First-principles data

HSEsol predicts that Ga2BeS4 [I-42m] has a calculated electronic band gap of 3.42 eV.
HSEsol predicts that Sr2AsCl [R-3m] has a calculated electronic band gap of 1.95 eV.
PBE gives rock-salt LuBi [Fm-3m] a calculated electronic band gap of 0.00 eV. Measurements on it find a band gap of 0 eV (metallic, no gap).
HSE06 predicts that Ta3Sr2KO10 [P4/mmm] has a calculated electronic band gap of 3.61 eV.
HSE06 predicts that Tl2CsCl6 [F-43m] has a calculated electronic band gap of 0.00 eV.
HSE06 predicts that Y4GeTe4 [P-3m1] has a calculated electronic band gap of 0.27 eV.
HSEsol gives Mg2GeSe4 [Pnma] a calculated electronic band gap of 2.40 eV. Experiment gives it a band gap of 2.02 eV (orthorhombic, single crystal).
HSE06 predicts that AuBi2S2Cl3 [C2/m] has a calculated electronic band gap of 1.86 eV.